{"compound": "hexagonal Ta₂CaCN₂", "space_group": "P6₃/mmc", "method": "r2SCAN", "average volume per atom [A^3/atom]": 11.7}
{"compound": "tetragonal Al₂SiSe", "space_group": "I-42d", "method": "HSE06", "average volume per atom [A^3/atom]": 23.4}
{"compound": "monoclinic Mg₂CuSe₆", "space_group": "P2₁/c", "method": "r²SCAN+rVV10", "theoretical density [g/cm³]": 5.06, "ΔE vs. competing phases [meV atom⁻¹]": 52, "cohesive energy of the solid [eV per atom]": 3.33, "density of states at the Fermi energy [per eV per atom]": 0.37}
{"compound": "trigonal Re₃Hg₂O₁₂", "space_group": "P-3", "method": "r2SCAN", "formation enthalpy [eV per atom]": -1.43}
{"compound": "tetragonal VTaO₄", "space_group": "P4₂", "method": "r²SCAN+U", "modulus of rigidity [GPa]": 100, "elastic modulus [GPa]": 260}
{"compound": "rhombohedral ZrHfSr₂N₄", "space_group": "R-3m", "method": "HSE06", "net spin moment [μB/atom]": 0.00}
{"compound": "Cs3KPdPtC4", "space_group": "Cm", "method": "r2SCAN", "bulk modulus B [GPa]": 34}
{"compound": "trigonal HfPd₂S₆", "space_group": "P3m1", "method": "r²SCAN+rVV10", "calculated band-gap energy [eV]": 0.23}
{"compound": "KNa2Pb3Mg3In3Se12", "space_group": "P2/m", "method": "r2SCAN", "theoretical density [g/cm³]": 5.74, "ΔE vs. competing phases [meV atom⁻¹]": 43, "cohesive energy of the solid [eV per atom]": 3.27}
{"compound": "tetragonal ZnNb₂Mg₆", "space_group": "P4/nmm", "method": "r²SCAN+rVV10", "theoretical density [g/cm³]": 3.57, "ΔE vs. competing phases [meV atom⁻¹]": 59, "cohesive energy of the solid [eV per atom]": 2.88, "density of states at the Fermi energy [per eV per atom]": 0.56}
{"compound": "pyrite-type RuS₂", "space_group": "Pa-3", "method": "HSE06", "calculated band-gap energy [eV]": 1.73, "experiment": "band gap = 1.38 eV"}
{"compound": "trigonal Ta₄Hf₄Ba₃O₂₁", "space_group": "P3c1", "method": "r2SCAN", "theoretical density [g/cm³]": 7.99, "ΔE vs. competing phases [meV atom⁻¹]": 24, "cohesive energy of the solid [eV per atom]": 7.31}
{"compound": "CeCo4B4-type Rh₄YB₄", "method": "isotropic Eliashberg theory in PBEsol", "superconducting critical temperature T_c from the isotropic Eliashberg equations [K]": 12.3, "experiment": "superconducting temperature = 11.34 K"}
{"compound": "Ti5Si3C", "space_group": "P63/mcm", "system": "(21-30) surface", "method": "r2SCAN", "electron work function [eV]": 4.62}
{"compound": "triclinic Sn₇Te₂Cl₁₀", "space_group": "P1", "method": "r²SCAN+rVV10", "bulk modulus B [GPa]": 17}
{"compound": "rhombohedral Al₄Hf₃C₆", "space_group": "R-3m", "method": "r2SCAN", "bulk modulus B [GPa]": 205}
{"compound": "orthorhombic VCr₂SrO₆", "space_group": "Cmc2₁", "method": "r²SCAN+U", "formation enthalpy [eV per atom]": -2.60}
{"compound": "orthorhombic IrRu₂ReSi₆", "space_group": "Pbcn", "method": "HSE06", "calculated minimum vertical gap between the valence and conduction bands [eV]": 0.80}
{"compound": "orthorhombic Be₅Ge₂N₆", "space_group": "C222", "method": "HSE06", "average volume per atom [A^3/atom]": 8.1}
{"compound": "tetragonal K₆O", "space_group": "I4/mmm", "method": "r2SCAN", "theoretical density [g/cm³]": 1.10, "ΔE vs. competing phases [meV atom⁻¹]": 24, "cohesive energy of the solid [eV per atom]": 1.62, "density of states at the Fermi energy [per eV per atom]": 0.53}
{"compound": "rhombohedral NbTi₃Hg₃AgO₁₂", "space_group": "R-3", "method": "r2SCAN", "modulus of rigidity [GPa]": 66, "elastic modulus [GPa]": 173}
{"compound": "murdochite-type MnNi₆O₈", "method": "r²SCAN+U+rVV10", "average volume per atom [A^3/atom]": 9.6, "experiment": "volume = 9.60 Å³/atom (diffraction)"}
{"compound": "RhTe2", "space_group": "Pnma", "method": "r2SCAN", "modulus of rigidity [GPa]": 36, "elastic modulus [GPa]": 92}
{"compound": "(110) cubic AuCs surface", "space_group": "Fm-3m", "method": "r2SCAN", "surface energy σ [J/m2]": 0.16}
{"compound": "orthorhombic SiPS", "space_group": "Pnma", "system": "temperature: 300", "method": "Boltzmann equation in PET-MAD, on a structure that the potential relaxed and DFT didn't", "orientationally averaged κ_ph at room temperature from the BTE with MLIP force constants [W/mK]": 19.96, "largest principal value of the lattice thermal conductivity tensor at room temperature (machine learning interatomic potential, phonon BTE) [W/mK]": 43.93, "Boltzmann-transport lattice thermal conductivity κ_l along the poorest-conducting direction at room temperature from a machine-learned force field [W/mK]": 6.31, "lattice thermal conductivity anisotropy ratio κ_max/κ_min at room temperature (BTE, machine-learned potential)": 6.96, "Tr(κ_L)/3 of the isotope-pure crystal at room temperature from the phonon Boltzmann equation with an ML interatomic potential [W/mK]": 20.35, "MLIP-BTE average phonon linewidth normalized by frequency at room temperature [%]": 0.51}
{"compound": "rhombohedral ThLaSbS", "space_group": "R3m", "method": "rev-vdW-DF2", "formation enthalpy [eV per atom]": -1.58}
{"compound": "tetragonal FeMnN₂", "space_group": "P-4m2", "system": "double counting: fixed, bands: r2scan, kelvin: 600", "method": "r²SCAN+DMFT at 600 K with a fixed double counting", "resistivity change with the assumed scattering rate scaled by 0.1 [%]": 52}
{"compound": "Cs2(NO3)Br", "space_group": "Pnma", "system": "(001) surface", "method": "r²SCAN+rVV10", "surface energy σ [J/m2]": 0.21}
{"compound": "monoclinic SnGaAgSiP₄", "space_group": "Pc", "method": "HSE06", "calculated band-gap energy [eV]": 1.31}
{"compound": "monoclinic Co₄W₂Ti₂CaNaGeAs₅", "space_group": "Pm", "method": "r2SCAN", "bulk modulus B [GPa]": 107}
{"compound": "monoclinic AgGeAsSe₃", "space_group": "Cc", "method": "r2SCAN", "modulus of rigidity [GPa]": 15, "elastic modulus [GPa]": 38}
{"compound": "trigonal WTe₃O₉", "space_group": "P31c", "method": "r²SCAN+rVV10", "formation enthalpy [eV per atom]": -1.49}